DFT results

According to DFT (PBEsol), A15 V3Pt [Pm-3n] has a density of states within about 0.2 eV of the Fermi energy of 1.342 states/eV per atom. According to PBEsol on HSE06 bands + spin-orbit coupling, ordered In0.5Al0.5P0.5As0.5 [#156] (biaxially strained by +0.75% in the (0001) plane) has a directionally averaged electron mobility at 300 K of 1388 cm²/Vs, an average electron mobility in the strained plane at 300 K of 1636 cm²/Vs, an electron mobility μe normal to the strain plane at 300 K of 893.7 cm²/Vs, a one-third of the trace of the hole mobility tensor at 300 K of 160.2 cm²/Vs, an in-plane averaged hole mobility μh (strained plane, T = 300 K) of 189.7 cm²/Vs and a hole mobility perpendicular to the strained plane at 300 K of 101.1 cm²/Vs. At the r2SCAN meta-GGA level, fcc vanadium dihydride (under biaxial strain of -1.5% in the (001) plane, other dimensions fixed) shows a basal-plane resistivity scaling figure of merit (ρ0λ) of 7.158 10⁻¹⁶ Ω m², a ρ0 × λ (∥ c) of 6.610 10⁻¹⁶ Ω m², an E_strain of 3.857 meV per atom and a direction-averaged in-plane stress σip (positive for tension) of -6.964 GPa. According to SevenNet-l3i5+D3(BJ) (machine-learned potential), the scandium yttrium aluminum nitride ScYAl2N4 [#99] has an atomic volume of 11 Å³ per atom. According to PBE+D3(BJ), perovskite potassium magnesium hydride (uniaxially strained by -0.75% along [111]) has a calculated minimum direct band gap of 4.769 eV. According to r2SCAN meta-GGA, tetragonal hafnium dihydride (biaxially strained by +1.6% in the (001) plane) has an electron-phonon resistivity at 300 K of 12 micro-ohm cm. According to DFT (PBEsol), AgTi3 intermetallic [#139] (lattice fixed to that of AgAl3) has a density of states within about 0.2 eV of the Fermi energy of 1.564 states/eV per atom, an average Fermi velocity of 1.779 10⁵ m/s, an intraband plasma frequency ωp (isotropic average) of 3.344 eV, an unscreened plasma energy in the basal plane of 3.463 eV, a c-axis Drude plasma frequency of 3.092 eV and a direction-averaged ρλ of 10.24 10⁻¹⁶ Ω m². According to r²SCAN+D3(BJ), ordered ZnS0.5Se0.5 [#115] (under biaxial strain of +4.5% in the (001) plane, other dimensions fixed) has a calculated band gap Eg of 1.9 eV. According to DFT (PBE), hcp magnesium has an atomic volume of 23 Å³ per atom. In experiments on it, the volume is 23.79 Å³/atom (diffraction). At the DFT (PBEsol) level, beta-lithium nitride (uniaxially strained by +1.5% along [1-100]) shows an average strain perpendicular to the loading direction of -0.344 %. At the r2SCAN meta-GGA level, hexagonal Li3P [P63/mmc] shows a hole effective mass (harmonic mean over directions) of 0.689 m0. At the PET-OMAD-S (machine-learned potential) level, ordered Sc0.5Ga0.5N [#166] (biaxially strained by -1% in the (0001) plane) shows an E_strain of 3.377 meV per atom and a direction-averaged in-plane stress σip (positive for tension) of -5.314 GPa. At the DFT (PBEsol) level, TiAl3-type NbGa3 shows a basal-plane resistivity scaling figure of merit (ρ0λ) of 53.59 10⁻¹⁶ Ω m² and a ρ0 × λ (∥ c) of 35.07 10⁻¹⁶ Ω m². According to DFT (PBE), the barium aluminum germanide BaAlGe [#109] has a calculated band gap Eg of 0.0 eV. Experimentally, BaAlGe (P-6m2) has a band gap of 0 eV (a metal, no gap). At the PET-OMAD-S (machine-learned potential) level, L12 ScGa3 [Pm-3m] shows a G_VRH of 38.99 GPa, a Hill-averaged Young's modulus of 100.2 GPa, a C11 of 134.2 GPa, a C12 of 49.61 GPa, a C44 of 36.92 GPa and a Poisson's ratio (Voigt–Reuss–Hill average) of 0.285. At the MACE-MPA-0 (machine-learned potential) level, NbRhCo2 intermetallic [#123] shows a softest optical mode frequency at q = 0 (negative if unstable) of 123.7 cm-1. At the DFT (PBEsol) level, cesium auride [#221] (biaxially strained by +2.4% in the (110) plane) shows a bulk modulus B0 of 13 GPa. According to DFT (PBEsol), beta-cesium chloride has a Poisson's ratio (Voigt–Reuss–Hill average) of 0.305, a longitudinal sound speed in the polycrystalline material of 2.632 km s⁻¹, a transverse sound velocity vt of the polycrystalline aggregate of 1.395 km s⁻¹ and a θD from elastic constants of 134.7 K. As measured, CsCl (CsCl type, Pm-3m) has a longitudinal speed of sound of 2.82 km/s (286 K, Hill average from single-crystal constants, ultrasonic pulse) and a transverse speed of sound of 1.576 km/s (293 K, Hill average from single-crystal constants, ultrasonic pulse). As measured, CsCl (Pm-3m) has a Debye temperature of 175 K (from measurements near half the Debye temperature). As measured, CsCl (cubic, Pm-3m) has a Poisson's ratio of 0.27 (293 K, polycrystal average from single-crystal data). According to r2SCAN meta-GGA, cubic silver oxide has a cell parameter a of 4.754 Å, a D_calc of 7.164 g cm⁻³, an average distance from each atom to its closest neighbor of 2.058 Å, a min. Ag–1NN distance of 2.058 Å and a maximum distance from Ag to its first-shell neighbors of 2.058 Å. In experiments on it, a = 4.745 Å (15 K, X-ray powder diffraction) and the density is 7.143 g/cm³ (cubic, 289.8 K). At the rev-vdW-DF2 level, Rb [Fm-3m] shows a density of states within about 0.2 eV of the Fermi energy of 0.904 states/eV per atom, an average Fermi velocity of 7.101 10⁵ m/s and a ΔE vs. BCC of -3.98 meV per atom. At the r2SCAN meta-GGA level, Zr2Ni [I4/mcm] shows a density of states within about 0.2 eV of the Fermi energy of 0.931 states/eV per atom, an intraband plasma frequency ωp (isotropic average) of 3.073 eV, an unscreened plasma energy in the basal plane of 3.285 eV, a c-axis Drude plasma frequency of 2.599 eV, a direction-averaged ρλ of 14.46 10⁻¹⁶ Ω m² and a basal-plane resistivity scaling figure of merit (ρ0λ) of 13.33 10⁻¹⁶ Ω m². At the PET-OMAD-S (machine-learned potential) level, B3 beryllium sulfide (uniaxially strained by -3% along [111]) (remark: without LO-TO splitting) shows a highest phonon wavenumber at q = 0 (without LO–TO splitting) of 605 cm-1. At the PET-OMAD-S (machine-learned potential) level, parascandolaite (potassium magnesium fluoride) (biaxially strained by +2.4% in the (001) plane) shows a direction-averaged lattice contribution to the thermal conductivity at 300 K of 4.669 W m⁻¹ K⁻¹, a phonon thermal conductivity perpendicular to the c-axis at 300 K of 4.324 W m⁻¹ K⁻¹, a lattice contribution to the c-axis thermal conductivity at 300 K of 5.359 W m⁻¹ K⁻¹ and an average κL at 300 K (isotopically pure) of 4.718 W m⁻¹ K⁻¹. As measured, unstrained KMgF3 (Pm-3m) has a thermal conductivity of 10 W/(m K) (295 K). According to r²SCAN+SOC, the titanium molybdenum nitride TiMoN2 [#194] has a density of states within about 0.2 eV of the Fermi energy of 0.593 states/eV per atom.